VPt [P4/mmm], -2% uniaxial strain along [001] by PBEsol+DMFT -> largest persistent d-electron local moment in the paramagnet 0.340 μB, largest instantaneous d-electron local moment 1.941 μB, m*/m_band 1.392
ZrTi2NbN4 [R3m] by PET-OMAD-S (machine-learned potential) (remark: without LO-TO splitting) -> highest-frequency Γ mode without LO–TO splitting 593 1/cm
orthorhombic ordered Cs₀.₅Rb₀.₅AuO₂ [Amm2], under 2 GPa by DFT-HSE06 -> calculated E_g 3.30 eV
orthorhombic PbZn₃S₂Se₂ [Cmm2] by DFT-PBEsol -> elastic-constant Debye temperature T_D 166.3 K
monoclinic LiVS₃ [Cm] by optB88-vdW -> direction-averaged hole mass m_h (harmonic mean) 1.540 m_e, Voigt–Reuss–Hill shear modulus 8.57 GPa, Hill-averaged Young's modulus 23.18 GPa, Poisson's ratio from the Hill-averaged bulk and shear moduli 0.352, polycrystalline longitudinal elastic wave velocity v_l 4.000 km s⁻¹
tetragonal LaY₂Sn [P4/mmm] by rev-vdW-DF2 -> DOS within ~0.2 eV of E_F 1.257 states/eV per atom
Y2NBr3 [C2/m] by r2SCAN+D3(BJ)-ATM -> electron band mass 1.23 m_e
trigonal Ga₄B₂As₃Sb₃ [P3m1], biaxially strained by +1% in the (0001) plane by rSCAN -> V/N 23.1 Å³ per atom
BaZrV2O8 [P-3m1] by PET-OMat-S (machine-learned potential) -> elastic stiffness coefficient c44 26.65 GPa, Poisson's ratio from the Hill-averaged bulk and shear moduli 0.312, polycrystalline longitudinal elastic wave velocity v_l 5.203 km s⁻¹, transverse elastic wave velocity in the polycrystal 2.722 km s⁻¹, elastic-constant Debye temperature T_D 349.4 K
lithium niobite (LiNbO₂), biaxially strained by +1% in the (10-10) plane by SOGGA -> V/N 9.5 Å³ per atom; vs experiment: unstrained LiNbO2 (P63/mmc): volume 9.66 Å³/atom (diffraction)
Pd2AuZn6 [P-62m] by MACE-MPA-0 (machine-learned potential) -> V/N 15.4 Å³ per atom
hexagonal KLiSe [P-6m2], cell parameters taken from KLiS by GW (G0W0 from HSE06) -> calculated lowest direct bandgap 4.530 eV
W3Ir5 [Amm2] by MS-PBEl -> formation enthalpy -0.34 eV atom⁻¹
tetragonal Ga₃P₂Sb [I-4m2] by DFT-PBEsol -> calculated lowest direct bandgap 0.438 eV; vs experiment: Ga3P2Sb (alloy, F-43m): band gap 1.65 eV (film)
rhombohedral Ca₂BN₂I [R-3m] by PBE0 -> calculated E_g 4.63 eV
YZrZn4 [F-43m], on the lattice of YZrAl4 by PET-MAD-S 1.6 (machine-learned potential) -> softest optical mode frequency at q = 0 (negative if unstable) 92.82 1/cm